DFT results

1. SrGeTeO₆ (P312), temperature: 300: Boltzmann equation in the hybrid HSE06 mean lattice thermal conductivity at 300 K by the Boltzmann equation in HSE06 10.23 W/(m K), lattice thermal conductivity in its worst direction at 300 K by the Boltzmann equation in HSE06 5.49 W/(m K), ratio of the best direction's lattice thermal conductivity to the worst's at 300 K by the Boltzmann equation in HSE06 2.29, mean width of the phonons, as a share of their frequency, at 300 K by the Boltzmann equation in HSE06 1.00 %, share of the lattice thermal conductivity that is tunnelling between modes at 300 K by the Boltzmann equation in HSE06 2.00 %
2. MoN2 (P-6m2): hybrid DFT (HSE06) theoretical least direct gap 1.76 eV
3. Cu2CdSiSe4 (Pmn21), (010) surface: band alignment (HSE06, as a correction to r2SCAN+rVV10) limiting barrier from InP by HSE06 -0.02 eV, barrier for holes from InP by HSE06 at the most stable face -0.02 eV, barrier for electrons from InP by HSE06 at the most stable face 0.21 eV
4. BaFeTeO₆ (P312), neutral Te vacancy (V_Te), Te-rich growth conditions: r2SCAN+U formation energy 7.77 eV
5. HfTaSi (001) surface (Fmmm): DFT (r2SCAN) surface energy 2.58 J/m²
6. Tb₅ZnS₄ (I4/m): DFT (r2SCAN) volume 22.0 Å³ per atom
7. TiW3 (Immm), (114) surface: DFT (r2SCAN) work function 4.29 eV
8. tetradymite-type Bi₂Te₂Se (R3̄m): hybrid DFT (HSE06) theoretical least direct gap 0.57 eV; vs measured: band gap 0.3 eV
9. Sc₅NbN₆ (C2/m): DFT (r2SCAN) shear modulus 179 GPa, Young's modulus 427 GPa
10. Pd4AuCd3 (Pmmm): DFT (r2SCAN) formation energy -0.41 eV per atom
11. AgZnGaSe₃ (I4̄2d): a learned potential, harmonic, on a structure that the potential relaxed and DFT didn't lowest optical phonon at Γ (negative if imaginary) by a learned potential 26 cm⁻¹, highest phonon at Γ without the LO shift by a learned potential 275 cm⁻¹, lowest phonon among the waves that double the cell (negative if imaginary) by a learned potential 20 cm⁻¹, most imaginary phonon (negative, or 0 if there is none) by a learned potential 0 cm⁻¹, top of the phonon spectrum by a learned potential 279 cm⁻¹, mean phonon frequency by a learned potential 150 cm⁻¹
12. Cu₂GeO₃ (Cc): DFT (r2SCAN) electronic permittivity by r2SCAN 5.85
13. YCu₄Al₂ (I4/mmm), face: (1 1 0): DFT (r2SCAN) surface energy of the lowest termination of (110) 1.40 J/m², work function of the lowest termination of (110) 4.37 eV
14. α-quartz GeO2 (P3121): DFT (r2SCAN) electronic permittivity by r2SCAN 2.95; vs measured: GeO2 (P42/mnm): electronic permittivity 4.1 (in the basal plane)
15. Mn₂Ga₃ (100) surface (P4/m): DFT (r2SCAN) work function 4.65 eV
16. half-Heusler NbCoSb (F4̄3m): DFT (r2SCAN) bulk modulus 168 GPa